{"compound": "LiSbS2", "space_group": "C2/c", "method": "PW91", "remark": "doubtful: it includes the strain energy of another functional's geometry", "energy relative to the P-3m1 structure [meV/atom]": -51.76}
{"compound": "CaCdF4", "space_group": "R-3m, No. 166", "system": "(10-10) biaxial strain, ε∥ = +2.25%, ε⊥ = 0", "method": "PET-OMat-S (machine-learned potential)", "energy relative to the unstrained cell [meV/atom]": 7.971, "mean in-plane stress, positive in tension [GPa]": 3.862}
{"compound": "C4Fe4Tm", "space_group": "P4_2/nmc, No. 137", "method": "GGA-PBE", "formation energy [eV/atom]": 0.1}
{"compound": "AuNiPdZn", "space_group": "F-43m, No. 216", "method": "PET-OMat-S (machine-learned potential)", "formation energy [eV/atom]": -0.2}
{"compound": "Co5Pd", "space_group": "Amm2, No. 38", "system": "+3% biaxial strain parallel to (001)", "method": "MEAM (force field)", "volume [Å³/atom]": 12}
{"compound": "Mo3P (trimolybdenum phosphide)", "space_group": "I-42m, No. 121", "method": "PET-OMat-S (machine-learned potential)", "volume [Å³/atom]": 15, "experiment": "volume = 14.46 Å³/atom (173 K, diffraction)"}
{"compound": "Cu5Ni3", "space_group": "Cm, No. 8", "system": "+2.25% biaxial strain parallel to (001)", "method": "GGA-PBEsol", "energy relative to the unstrained cell [meV/atom]": 7.487, "mean in-plane stress, positive in tension [GPa]": 4.619}
{"compound": "Mn3Sn2V3", "space_group": "Pm, No. 6", "method": "AM05", "remark": "doubtful", "magnetic moment [μB/atom]": 0.5}
{"compound": "Sb2SrZn2", "space_group": "P-3m1, No. 164", "system": "uniaxially strained by -3% along [11-20]", "method": "SevenNet-l3i5 (machine-learned potential)", "energy relative to the unstrained cell [meV/atom]": 3.697, "uniaxial stress, positive in tension [GPa]": -1.379}
{"compound": "CSi3O8", "space_group": "C2", "method": "GGA-PBE", "hole mass (harmonic mean over directions) [m_e]": 2.138}
{"compound": "ordered Mg0.5Zn0.5O", "space_group": "P3m1, No. 156", "method": "GW (G0W0 from PBE)", "theoretical band gap [eV]": 3.4, "experiment": "Mg0.5Zn0.5O (alloy): band gap = 4.5 eV (film, metastable solid solution)"}
{"compound": "ordered CdTe0.5Se0.5", "space_group": "P-4m2, No. 115", "system": "-1.5% biaxial strain parallel to (001)", "method": "CHGNet 0.3.0 (machine-learned potential)", "remark": "without LO-TO splitting", "highest zone-center phonon [cm-1]": 135}
{"compound": "ordered Zr0.5Ti0.5Si", "space_group": "Pmn2_1, No. 31", "system": "-2% biaxial strain parallel to (010)", "method": "r²SCAN", "density of states within about 0.2 eV of the Fermi level [states/eV per atom]": 0.287}
{"compound": "CaHf2O6Sr", "space_group": "P4/mmm, No. 123", "method": "DFT-LDA", "lattice constant a [Å]": 5.725, "lattice constant c [Å]": 4.047, "density [g/cm³]": 7.269, "mean distance to the nearest neighbour [Å]": 2.191}
{"compound": "w-aluminum nitride", "method": "GGA-PBEsol", "formation energy [eV/atom]": -1.5, "experiment": "formation enthalpy = -318 kJ/mol, or -1.65 eV/atom (hexagonal, 298.15 K)"}
{"compound": "TiW", "space_group": "Cmmm, No. 65", "system": "+3% uniaxial deformation along [010], cell otherwise fixed", "method": "GGA-PBE", "lowest optical phonon at the zone centre (negative if imaginary) [cm⁻¹]": 142.4}